Q: What does DFT-PBEsol give for hexagonal CoMnSn in P6₃/mmc?
A: The computed VBM–CBM gap is 0.00 eV.

Q: What does DFT-PBEsol give for tetragonal ordered Hf₀.₂₅Zr₀.₇₅S₂ in P4/mmm (pressure: 5 GPa)?
A: The electronic DOS in a window of about ±0.4 eV centered on the Fermi energy is 0.260 states/eV per atom.

Task: estimate the DFT-PBE result for orthorhombic Ca₃F₈Zn in Cmmm ((100) biaxial strain, ε_∥ = -3.6%, ε_⊥ = 0) (remark: doubtful).
Answer: direction-averaged hole mass m_h (harmonic mean) 4.027 m_0

Q: What does DFT-PBEsol give for rhombohedral Br₃Cs₂I₃Zr in R3m ((0001) plane strained biaxially by +1%)?
A: The computed minimum direct energy gap is 1.953 eV.

Task: estimate the Stillinger-Weber (force field) result for trigonal ordered ZnSe₀.₅Te₀.₅ in P3m1 ((0001) plane strained biaxially by +2%).
Answer: cell volume per atom 26.3 A^3/atom

Task: estimate the DFT (LDA) result for orthorhombic Al₃CuIrNi in Cmcm.
Answer: computed VBM–CBM gap 0.00 eV

Task: estimate the DFT (LDA) result for NaMgP in P63mc (+0.75% biaxial strain in the (0001) plane).
Answer: strain energy 0.906 meV atom⁻¹ and mean in-plane stress (negative in compression) 0.967 GPa

Task: estimate the DFT-PBE result for orthorhombic GeNi₂Y in Pnma.
Answer: net magnetic moment μ 0.00 Bohr magnetons per atom

Task: estimate the vdW-DF2 result for orthorhombic CoMnNiPt in Pmmm.
Answer: net magnetic moment μ 1.57 Bohr magnetons per atom

Q: What does DFT-PBE give for orthorhombic HfSi₄V in Amm2 (pressure: 5 GPa)?
A: The electronic DOS in a window of about ±0.2 eV centered on the Fermi energy is 0.576 states/eV per atom.

Task: estimate the DFT-PBE result for monoclinic AlGa₅P₆ in Cm ((100) plane strained biaxially by +1%).
Answer: strain energy 2.164 meV atom⁻¹ and mean in-plane stress (negative in compression) 1.757 GPa

Task: estimate the GW (G0W0@PBEsol) result for MgZn3O4 in P3m1 (+4.5% uniaxial strain along [0001]).
Answer: computed minimum direct energy gap 2.292 eV
When MgZn3O4 (alloy, P63mc) is measured, the band gap is 3.83 eV (film, optical absorption).

Task: estimate the DFT-PBE result for tetragonal LaPt₂Si₂ in P4/nmm.
Answer: electronic DOS in a window of about ±0.2 eV centered on the Fermi energy 0.523 states/eV per atom

Task: estimate the DFT-PBEsol result for hexagonal C₆Yb in P6₃/mmc.
Answer: length of lattice vector a 4.324 angstrom, lattice parameter c 8.722 angstrom, density 5.764 g/cm^3 and mean NN distance 1.609 angstrom
Experiment gives it a = 4.32, c = 9.207 Å (powder X-ray diffraction).

Q: What does PBE+D3 give for rhombohedral In₃SbTe₆ in R3m?
A: The electronic DOS in a window of about ±0.2 eV centered on the Fermi energy is 0.283 states/eV per atom.

Q: What does PBEsol+U give for CsRbMnF6 in F-43m?
A: The net magnetic moment μ is 0.33 Bohr magnetons per atom.